Computed values

optB88-vdW predicts that ZrSSe (No. 12) (remark: without LO-TO splitting) has a top zone-centre optical mode of 306 cm-1. r2SCAN+rVV10 predicts that rock salt TiN (remark: without LO-TO splitting) has a top zone-centre optical mode of 532 cm-1. Experiment gives VO2 (low-temperature phase, P21/c) a highest zone-centre phonon of 710 cm⁻¹ (infrared-active, E perpendicular to a_m, infrared spectroscopy). SevenNet-0 (machine-learned potential) gives rutile VO2 (No. 136) (remark: without LO-TO splitting) a top zone-centre optical mode of 583 cm-1. MACE-MPA-0 (machine-learned potential) gives MgZr2As3Cl (No. 123) (remark: without LO-TO splitting) a top zone-centre optical mode of 226 cm-1. PBEsol predicts that CsCl-type TiRu (at a pressure of 6 GPa) (remark: without LO-TO splitting) has a top zone-centre optical mode of 244 cm-1. PET-OMat-S (machine-learned potential) predicts that a sheet of GeBiSbTe4 (remark: without LO-TO splitting) has a top zone-centre optical mode of 164 cm-1. r2SCAN gives MnSe (No. 194) (remark: not the ground state; doubtful: it relaxed to a cell whose proportions differ from the given one's by over 8%; without LO-TO splitting) a top zone-centre optical mode of 243 cm-1. LDA predicts that rock salt YBi (No. 225) (remark: without LO-TO splitting) has a top zone-centre optical mode of 152 cm-1. PET-OMat-S+D3(BJ) (machine-learned potential) gives Pb3HgS3Se (No. 6) (remark: without LO-TO splitting) a top zone-centre optical mode of 244 cm-1. MACE-MPA-0+D3(BJ) (machine-learned potential) gives InGaAl2Sb4 (No. 111) (remark: without LO-TO splitting) a top zone-centre optical mode of 300 cm-1. EAM (force field) predicts that Fe2Co2PtNi3 (No. 25) (remark: without LO-TO splitting) has a top zone-centre optical mode of 300 cm-1. PBEsol gives Cu3TaAs2I2 (No. 35) (remark: without LO-TO splitting) a top zone-centre optical mode of 271 cm-1. PET-OMat-S (machine-learned potential) predicts that Mg2CrB6 (No. 191) (remark: without LO-TO splitting) has a top zone-centre optical mode of 831 cm-1. MACE-MPA-0 (machine-learned potential) predicts that Hf2Ta3MoC6 (Cm) (remark: without LO-TO splitting) has a top zone-centre optical mode of 732 cm-1. vdW-DF-C09 gives SiSn (No. 51) ((100)-plane biaxial strain: -3.6%) (remark: without LO-TO splitting) a top zone-centre optical mode of 409 cm-1. PET-OMAD-S (machine-learned potential) gives ScInAl2N4 (No. 82) (remark: without LO-TO splitting) a top zone-centre optical mode of 665 cm-1. vdW-DF-C09 predicts that In2TeSe (No. 160) (remark: without LO-TO splitting) has a top zone-centre optical mode of 212 cm-1. In experiments on unstrained AlAs (zinc blende, F-43m), the highest zone-centre phonon is 363 cm⁻¹ (Raman). GFN1-xTB (tight binding) gives wurtzite AlAs (uniaxially strained by +0.75% along [1-100]) (remark: without LO-TO splitting) a top zone-centre optical mode of 343 cm-1. MACE-MPA-0 (machine-learned potential) gives MnFe4Pd5 (No. 10) (remark: without LO-TO splitting) a top zone-centre optical mode of 224 cm-1. SevenNet-l3i5 (machine-learned potential) gives GeSi5C6 (No. 156) ((0001)-plane biaxial strain: -1.5%) (remark: without LO-TO splitting) a top zone-centre optical mode of 884 cm-1. PBEsol predicts that alpha-quartz BeF2 ((0001)-plane biaxial strain: +0.75%) (remark: without LO-TO splitting) has a top zone-centre optical mode of 855 cm-1. Experiment gives Si0.5Ge0.5 (diamond-type random alloy, Fd-3m) a highest zone-centre phonon of 490 cm⁻¹ (film, 300 K, Raman scattering). GFN1-xTB (tight binding) gives SiGe (No. 156) (remark: without LO-TO splitting) a top zone-centre optical mode of 386 cm-1. PET-OMat-S (machine-learned potential) gives CdZnSeTe (No. 160) ((10-10)-plane biaxial strain: -2.4%) (remark: without LO-TO splitting) a top zone-centre optical mode of 206 cm-1. PET-OMAD-S (machine-learned potential) predicts that Li4WO4 (No. 87) (remark: without LO-TO splitting) has a top zone-centre optical mode of 824 cm-1.